CuZr4S8 [F-43m, No. 216], neutral V_S center, S-rich by r2SCAN meta-GGA => formation energy 3.69 eV
EuI3 [Cmcm, No. 63] by r2SCAN+rVV10 => formation energy -1.41 eV per atom
B2 ScIr by r2SCAN+rVV10 => volume 16.4 Å³ per atom [observed: volume = 16.48 Å³/atom (diffraction)]
Ag2PbHgSe2S2 [C2, No. 5] by r2SCAN+rVV10 => density 6.62 g/cm³, energy above competing phases 119 meV/atom, cohesive energy 2.88 eV/atom
Ta5GaB2 [I4/mcm, No. 140] by r2SCAN meta-GGA => computed band gap 0.00 eV
KDyTe2 [R-3m] by optB86b-vdW => formation energy -1.43 eV per atom
MgSnO3(10-14) [R32, No. 155] by r2SCAN meta-GGA => surface energy 1.76 J/m²
PbSnS2(120) [Pmn2_1, No. 31] by r2SCAN+rVV10 => surface energy 0.55 J/m²
MoN2 [P-6m2] by r2SCAN meta-GGA => volume 9.4 Å³ per atom
CaSO4 [Cmcm, No. 63] by r2SCAN meta-GGA => shear modulus 27 GPa, Young's modulus 67 GPa [observed: shear modulus = 34 GPa (anhydrite), Young's modulus = 79 GPa (anhydrite)]
GaN, Co_i center by r2SCAN, against HSE06's band edges => defect's donor level, below the conduction-band bottom 0.16 eV, defect's deepest level, from the nearer band edge 1.03 eV
Ta3AlC [Cmcm, No. 63], C_i center by r2SCAN meta-GGA => binding energy of one added C atom -0.35 eV, volume that one added C atom takes up 8.2 Å³, change of the cell's net moment with one C atom added 0.00 μB
MoAl3(112) [Immm, No. 71] by r2SCAN meta-GGA => surface energy 1.18 J/m²
BaYPd8B2 [P6/mmm, No. 191] by r2SCAN meta-GGA => density 9.17 g/cm³, energy above competing phases 29 meV/atom, cohesive energy 4.86 eV/atom, states at Fermi level 0.25 per eV per atom
La4AuCl3 [R-3m, No. 166] by r2SCAN+rVV10 => volume 26.2 Å³ per atom
RuAl4(210) [P-42_1c, No. 114] by r2SCAN meta-GGA => work function 4.26 eV
LiTaTeO6 [P-421m] by r2SCAN+rVV10 => volume 11.5 Å³ per atom
Lu2RuSn2 [C2/m, No. 12] by r2SCAN meta-GGA => density 9.96 g/cm³, energy above competing phases 50 meV/atom, cohesive energy 4.91 eV/atom, states at Fermi level 0.41 per eV per atom
Ag2TeO3(100) [P2_1/c, No. 14] by HSE06, as a correction to r2SCAN+rVV10 => ionisation energy by HSE06 5.90 eV, electron affinity by HSE06 2.69 eV
TiAuAl2(111) [P4/mmm, No. 123] by r2SCAN meta-GGA => surface energy 1.63 J/m²
YPS4 [I4_1/acd, No. 142] by r2SCAN+rVV10 => bulk modulus 48 GPa
A15 Nb(211) by r2SCAN+rVV10 => surface energy 2.51 J/m² [observed: Nb (Im-3m): mean surface energy = 2.1 J/m² (high temperature, near melting point)]
BaRu2Sb2 [I4/mmm] by r2SCAN meta-GGA => volume 24.6 Å³ per atom
NaSbClF3 [Pbca, No. 61] by G0W0 with spin-orbit coupling => computed band gap 7.35 eV